Computed values

| formula | system | theory | volume [Å³ per atom] | measured |
|---|---|---|---|---|
| MgO | at 3 GPa | PBE+D3 | 9.2 | MgO (Fm-3m) at ambient pressure: volume 9.33 Å³/atom (298 K, diffraction) |